Simulation summary

According to hybrid DFT (HSE06), CsNa2NbSe4 (No. 121) has a volume of 33.8 Å³/atom.
When unstrained Ti3Cu (P4/mmm) is measured, the volume is 15.53 Å³/atom (diffraction). At the DFT (PBEsol) level, Ti3Cu (Pm-3m) (+1% biaxial strain in the (110) plane) shows a volume of 15.1 Å³/atom.
At the DFT (r2SCAN) level, CaTaN2 (No. 141) shows a volume of 11.9 Å³/atom.
According to Stillinger-Weber (force field), ordered Cd0.2Zn0.8S0.4Se0.6 (No. 160) ((0001) biaxial strain, ε = +1.2%) has a volume of 23.0 Å³/atom.
At the DFT (r2SCAN) level, Zr2V2Ge3 (No. 12) shows a volume of 17.0 Å³/atom.
Experimentally, unstrained Ag (Fm-3m) has a volume of 17.06 Å³/atom (diffraction). According to SCC-DFTB (tight binding), Ag (No. 229) (uniaxial strain ∥ [001]: +3.6%) has a volume of 19.2 Å³/atom.
At the DFT (r2SCAN) level, MgAuAs (P63/mmc) shows a volume of 19.8 Å³/atom.
At the DFT (LDA) level, NbFeIrNi (Pmmm) (spins parallel) shows a volume of 12.7 Å³/atom.
At the DFT (PBEsol) level, Ba4Ga3Pb (No. 25) shows a volume of 35.3 Å³/atom.
Experimentally, Ti3C2Si (P63/mmc) at ambient pressure has a volume of 12.06 Å³/atom (diffraction). At the PET-OMat-S (machine-learned potential) level, Ti3C2Si (P63/mmc) (at 3 GPa) shows a volume of 11.9 Å³/atom.
According to DFT (r2SCAN), W2Si3Ge (Amm2) has a volume of 13.8 Å³/atom.
At the DFT (PBEsol) level, SnSi4C (No. 44) ((001) biaxial strain, ε = -3.6%) shows a volume of 17.6 Å³/atom.